According to optB86b-vdW, ZnLi₃ [P-6m2] has a computed E_gap of 0.00 eV.
At the GW (G₀W₀@HSE06) level, Cd₃LiRbO₄ [Cm] (+1% uniaxial strain along [010], other dimensions held) shows a computed E_gap of 2.30 eV.
According to N12, Ag₂Ba₂Se₃ [C2/m] has a computed E_gap of 1.15 eV.
According to HISS, GaCd₂AgS₄ [Pmn2₁] has a computed E_gap of 2.80 eV. Experimentally, it has a band gap of 2.15 eV (300 K).
According to HSE12s+SOC, Sc₅YN₆ [P-3m1] has a computed E_gap of 1.01 eV.
According to rVV10, PbAl₂Br₆ [R3] (on the lattice of Ga2PbBr6) has a computed E_gap of 2.23 eV.
At the evGW@r²SCAN level, ZnCu₂I₄ [I-42m] (+1% uniaxial strain along [100]) shows a computed E_gap of 3.48 eV. As measured, ZnCu2I4 (I-42m) has a band gap of 3.1 eV (film, optical absorption).
At the DFT (PBEsol) level, NaLiMgSe2 [P3m1] shows a computed E_gap of 2.05 eV.
At the DD-RSH-CAM level, InScN₂ [R-3m] shows a computed E_gap of 3.16 eV.
At the DFT (PBEsol) level, CsNaTe [F-43m] shows a computed E_gap of 1.66 eV.
At the MS2 level, SnSi₇ [R3] (+4.5% biaxial strain in the (0001) plane, other dimensions held) shows a computed E_gap of 0.00 eV.
According to GW (G₀W₀@HSE06), LiNa₂O₃ [Cm] has a computed E_gap of 5.44 eV.